Crystal, Space group, Theory, Remark, Formation energy per atom [eV per atom], experimental value
CuAu2Co, C2/m, PBE, doubtful: it includes the strain energy of another functional's geometry, 0.22, -
ferruccite (NaBF4), Cmcm, PBE+D3(BJ), doubtful: the cell isn't fully relaxed, -2.94, formation enthalpy = -3.1865 eV/atom (298 K)
Zn2Y, P63/mmc, SevenNet-0 (machine-learned potential), -, -0.36, "Zn2Y (Imma): formation enthalpy = -143.8 kJ/mol (powder, 298 K, zinc vapour pressure by dew point)"
HfMnNaF7, Cmcm, PBE+U, -, -3.58, -
HfSiC2, P63mc, PBEsol, -, -0.06, -
TmAg2In, Fm-3m, r²SCAN, -, -0.29, -
Zn2MgTe3, Pmm2, SevenNet-0 (machine-learned potential), -, -0.63, -
La2BiAlO6, P4/mmm, r²SCAN, doubtful: it includes the strain energy of another functional's geometry, -2.60, -